DFT results

[HSE06@PBE] PbSnO3 (lead metastannate) in R3c, no. 161, neutral antisite Sn on the Pb sublattice, 30 atoms per supercell: theoretical largest energy gap near the Fermi level = 1.936 eV, theoretical E_LUMO − E_HOMO = 1.936 eV; vs lab value: undoped PbSnO3 (Fd-3m): band gap = 2.8 eV (powder, UV-vis diffuse reflectance)
[r²SCAN] MnB2 (manganese diboride) in P6/mmm, no. 191, neutral missing B atom, 24 atoms per supercell: density of states within about 0.4 eV of the Fermi energy = 0.249 states/eV per atom, net spin magnetization integrated over the cell = 0.000 Bohr magnetons, maximum spin magnetic moment on a single atom = 2.660 Bohr magnetons
[HSE06@PBE] GeSi2 in C2/m, no. 12, (001) surface plane, 11.5 Å film with H-terminated surfaces: VBM depth below vacuum = 4.91 eV
[PBE+D3(BJ)] Janus PtSSe in P3m1, sheet, 5 layers (remark: doubtful): density of states within about 0.2 eV of the Fermi energy = 0.172 states/eV per atom
[LDA] CdZnO2 in P3m1, (11-20) surface, 10.1 Å film: VBM depth below vacuum = 6.12 eV
[PBEsol] Cs2FCl in P4/mbm, no. 127: mass density = 4.326 g/cm^3, average distance from each atom to its closest neighbor = 3.005 Å, length of lattice vector a = 7.934 Å, c lattice constant = 3.906 Å, mean nearest-neighbour (NN) distance of chlorine for a coordination number of 14 = 3.690 Å
[PBE+D3(BJ)] TiSn2Se6 in R-3, no. 148, neutral antisite Sn on the Se sublattice, 36 atoms per supercell: average outward relaxation of the first-neighbor shell around the defect = 0.273 Å, maximum host-atom displacement = 0.393 Å
[PET-MAD-S 1.6 (machine-learned potential)] Li (metallic lithium) in Im-3m, no. 229, (110) surface plane, 4.9 Å thick film: surface formation energy = 0.52 J/m2
[PBEsol] Ca4In4Sb3As in R3m: formation energy = -0.57 eV/atom
[PET-OMat-S (machine-learned potential)] Ni2PdSb4 in C2/m, no. 12, (001) surface plane, 5.3 Å thick film: surface formation energy = 0.28 J/m2
[PET-OMat-S (machine-learned potential)] GaAlN2 in Cm, neutral Ga vacancy (site 1 of 3), 36-atom cell, from the pure elements: defect formation enthalpy ΔH_f = 7.35 eV
[PBE+D3(BJ)] W2SeTe3 in Pm, no. 6, neutral missing Se atom (site 1 of 2), 24-atom cell, chemical potentials of the pure elements: defect formation enthalpy ΔH_f = 3.60 eV
[HSE06] Sn3SSe5, two-dimensional crystal: theoretical largest energy gap near the Fermi level = 1.632 eV, theoretical E_LUMO − E_HOMO = 1.632 eV
[PBE+D3] vacancy-ordered double perovskite Cs2SnBr6 in Fm-3m, (111) surface, 18.7 Å film: electron affinity χ = 4.67 eV
[PBEsol] CoFe in Cmmm, no. 65, (100) surface plane, 8.3 Å thick film: net magnetization = 2.24 μB per atom
[LDA] CdO (cadmium(II) oxide), (10-10)-oriented film, ~12 Å thick: length of lattice vector a = 3.585 Å, b-axis length = 5.561 Å, average distance from each atom to its closest neighbor = 2.111 Å, thickness d from the bottommost to the topmost atom = 10.38 Å
[HSE06] Ba2TeSe in P4/mmm: theoretical band gap = 2.44 eV
[r²SCAN] delafossite copper(I) aluminate in R-3m, no. 166, Li-on-Cu substitution, 1 out of 7: length of lattice vector a = 2.848 Å, c lattice constant = 16.91 Å, average bond length at the dopant site (2 nearest neighbors) = 1.852 Å, relative variation of the volume per atom = -0.023 %
[HSE06] SrZrO2 in R3m, no. 160, (11-20) surface plane, 7.3 Å thick film (remark: doubtful): electron affinity χ = 2.33 eV
[PBE] Al3PAs2 in P3m1, (11-20) surface, 6.0 Å film: VBM depth below vacuum = 5.41 eV
[vdW-DF-C09] GaAs (gallium(III) arsenide), (110) surface plane, 16.1 Å thick film: surface formation energy = 0.81 J/m2; vs lab value: surface energy = 0.87 J/m² ((110) face, fracture energy, fracture experiments)
[optB86b-vdW] TiC (titanium monocarbide) in R-3m, no. 166, neutral native C interstitial, 32-atom supercell at +3% equibiaxial strain parallel to (111), C-rich growth conditions (remark: doubtful: it includes the strain energy of another functional's geometry): defect formation enthalpy ΔH_f = 2.78 eV
[PET-MAD-S 1.6 (machine-learned potential)] GaAl3O6 in R-3, no. 148, (11-20) surface plane, 9.8 Å thick film: surface formation energy = 1.67 J/m2
[PET-MAD-S 1.6 (machine-learned potential)] TaMoCN in R3m, no. 160, F-on-C substitution, 1 out of 7: substitutional energy = -1.10 eV
[AM05] orthorhombic magnesium germanium nitride, (100) surface plane, 8.2 Å thick film (remark: doubtful: it includes the strain energy of another functional's geometry): surface formation energy = 1.74 J/m2
[r²SCAN] MnFe2Al in Immm, no. 71, Cd-on-Al substitution, biaxial ε_∥ = +0.75% in (100) ({110} in cubic indices), 1/8 substitution (remark: doubtful: the moment doesn't fit the electron count, so bands are partly filled on this k-mesh): theoretical E_LUMO − E_HOMO = 0.000 eV
[PBEsol+D3] K8Se3S in Pm-3m, no. 221 (remark: doubtful: it includes the strain energy of another functional's geometry): formation energy = -1.11 eV/atom
[PBEsol] cubic Laves phase HfMo2, Ti-on-Mo substitution, 1 out of 16: length of lattice vector a = 7.490 Å, average bond length at the dopant site (6 nearest neighbors) = 2.655 Å, relative variation of the volume per atom = 0.029 %
[PBEsol] 2H-zinc(II) sulfide, (11-20) surface plane, 3.8 Å thick film: surface formation energy = 0.42 J/m2
[PBE] YCoC2 in Amm2, no. 38: density of states within about 0.2 eV of the Fermi energy = 0.405 states/eV per atom, mean Fermi speed = 2.293 10⁵ m/s
[vdW-DF-cx] SrPd5 in P6/mmm, no. 191, neutral missing Pd atom (8-fold site), 36 atoms per supercell: density of states within about 0.4 eV of the Fermi energy = 0.808 states/eV per atom
[vdW-DF-cx] B-type Sc2O3 in C2/m, neutral Sc vacancy (site 1 of 3), 30-atom cell, O-rich (remark: doubtful: it includes the strain energy of another functional's geometry): defect formation enthalpy ΔH_f = 3.85 eV